First-principles data

ordered Hf$_{0.25}$Zr$_{0.25}$Ti$_{0.5}$Si$_2$ (No. 8), (001) plane strained biaxially by +1%
functional: r2SCAN
density of states within about 0.4 eV of the Fermi level: 0.260 states/eV per atom

Ta$_5$P$_6$ (No. 193), +3% strain applied along the [11$\bar{2}$0] axis
functional: LDA
density of states within about 0.4 eV of the Fermi level: 0.429 states/eV per atom

ordered Ta$_{1.5}$Nb$_{0.5}$C (No. 6)
functional: PBEsol
density of states within about 0.4 eV of the Fermi level: 0.330 states/eV per atom
energy relative to the P2/m order: -0.751 meV/atom

Nb$_3$MoO$_8$ (No. 21), ε = +1.5% along [001], all other strain components zero
functional: PBEsol
density of states within about 0.4 eV of the Fermi level: 0.164 states/eV per atom
energy relative to the unstrained cell: 2.739 meV/atom
uniaxial stress, positive in tension: 5.615 GPa

NbMo$_3$S$_8$ (No. 187), (0001) plane strained biaxially by -1.5%
functional: GFN1-xTB (tight binding)
remark: doubtful: it relaxed to a cell whose proportions differ from the given one's by over 8%
density of states within about 0.4 eV of the Fermi level: 0.223 states/eV per atom
energy relative to the unstrained cell: 4.365 meV/atom
mean in-plane stress, positive in tension: -2.836 GPa

ScRh$_6$C$_2$Se$_2$ (No. 6), (010) plane strained biaxially by +3%
functional: LAK
density of states within about 0.4 eV of the Fermi level: 0.536 states/eV per atom

Ta$_3$Nb$_2$VN$_6$ (No. 143), (0001) plane strained biaxially by -1.2%
functional: PBE
density of states within about 0.4 eV of the Fermi level: 0.159 states/eV per atom
energy relative to the unstrained cell: 6.587 meV/atom
mean in-plane stress, positive in tension: -7.951 GPa

Au2Ni2Pd2InGe (P3m1)
functional: LDA
remark: doubtful
density of states within about 0.4 eV of the Fermi level: 0.779 states/eV per atom

Hf$_2$ZrVSe$_8$ (No. 164)
functional: RPBE
density of states within about 0.4 eV of the Fermi level: 0.320 states/eV per atom
spin polarisation near the Fermi level: 61.65 %
largest spin moment on one atom: 1.627 μB

ZrNbSi$_4$ (No. 12)
functional: LAK
density of states within about 0.4 eV of the Fermi level: 0.355 states/eV per atom

Co$_3$NiSi$_8$ (No. 65), under an applied pressure of 8 GPa
functional: RPBE
density of states within about 0.4 eV of the Fermi level: 0.266 states/eV per atom

ordered Ta$_{0.5}$Nb$_{0.5}$N (No. 6), -1% strain applied along the [100] axis
functional: r2SCAN
density of states within about 0.4 eV of the Fermi level: 0.121 states/eV per atom
energy relative to the unstrained cell: 1.684 meV/atom
uniaxial stress, positive in tension: -4.441 GPa

Ta$_2$NbWCo$_{12}$ (No. 139), (001) plane strained biaxially by -0.8%
functional: rev-vdW-DF2
density of states within about 0.4 eV of the Fermi level: 0.952 states/eV per atom

MnFe2 (C2/m)
functional: SCAN
density of states within about 0.4 eV of the Fermi level: 0.776 states/eV per atom
largest spin moment on one atom: 2.269 μB

Te2MoS9 (Cmmm)
functional: r2SCAN+rVV10
density of states within about 0.4 eV of the Fermi level: 0.586 states/eV per atom

Ti$_2$IrNiSi$_2$ (No. 31), (100) plane strained biaxially by -1.5%
functional: r2SCAN
density of states within about 0.4 eV of the Fermi level: 0.603 states/eV per atom
energy relative to the unstrained cell: 6.854 meV/atom
mean in-plane stress, positive in tension: -5.170 GPa

Hf$_3$Mo$_2$Ga$_3$ (No. 193)
functional: LDA
density of states within about 0.4 eV of the Fermi level: 0.514 states/eV per atom

Sb$_2$TaOsO$_8$ (No. 82)
functional: PBE
density of states within about 0.4 eV of the Fermi level: 0.238 states/eV per atom
spin polarisation near the Fermi level: -24.54 %
largest spin moment on one atom: 0.440 μB

LiFeAs (P4/nmm), spins ferromagnetic
functional: PBE
density of states within about 0.4 eV of the Fermi level: 0.625 states/eV per atom
spin polarisation near the Fermi level: -30.90 %
largest spin moment on one atom: 0.383 μB

palladium diselenide (No. 205), +2.4% strain applied along the [001] axis
functional: LDA (VWN)
density of states within about 0.4 eV of the Fermi level: 0.555 states/eV per atom

FeS (R-3m), on the lattice of MnS
functional: PBE
density of states within about 0.4 eV of the Fermi level: 1.220 states/eV per atom
largest spin moment on one atom: 3.116 μB
experiment: unstrained FeS (P-62c): ordered moment 3.21 μB (for Fe)

HfVZr$_2$S$_8$ (No. 12)
functional: revPBE
density of states within about 0.4 eV of the Fermi level: 0.309 states/eV per atom
spin polarisation near the Fermi level: 77.95 %
largest spin moment on one atom: 1.013 μB

TiMn$_2$ (No. 194)
functional: PBE
density of states within about 0.4 eV of the Fermi level: 1.244 states/eV per atom

La$_5$Pb$_3$ (No. 193)
functional: RPBE
density of states within about 0.4 eV of the Fermi level: 1.091 states/eV per atom

CoNi3Si2 (Pmc21), +3% shear strain between [100] and [010]
functional: SCAN
density of states within about 0.4 eV of the Fermi level: 0.488 states/eV per atom

Cu$_2$CdO$_4$ (No. 160)
functional: PBEsol
density of states within about 0.4 eV of the Fermi level: 0.678 states/eV per atom

PtBiSb (No. 146), (0001) plane strained biaxially by -0.5%
functional: PBE
density of states within about 0.4 eV of the Fermi level: 0.324 states/eV per atom
energy relative to the unstrained cell: 0.408 meV/atom
mean in-plane stress, positive in tension: -0.628 GPa

WTiO4 (Pmmm), +3% biaxial strain in the (100) plane
functional: vdW-DF2
density of states within about 0.4 eV of the Fermi level: 0.487 states/eV per atom
energy relative to the unstrained cell: 21.59 meV/atom
mean in-plane stress, positive in tension: 10.03 GPa

Hf$_2$ZrNbO$_8$ (No. 160), constrained to the Hf$_2$ZrGeO$_8$ lattice
functional: PBE
remark: doubtful
density of states within about 0.4 eV of the Fermi level: 0.326 states/eV per atom

NbNi$_9$Al$_2$ (No. 123)
functional: rSCAN
remark: doubtful
density of states within about 0.4 eV of the Fermi level: 0.472 states/eV per atom

W$_6$C$_5$ (No. 12)
functional: PBEsol
density of states within about 0.4 eV of the Fermi level: 0.342 states/eV per atom

Ta$_4$WTiC$_6$ (No. 12), +2.4% (100) biaxial strain, out-of-plane dimension fixed
functional: revTPSS
density of states within about 0.4 eV of the Fermi level: 0.345 states/eV per atom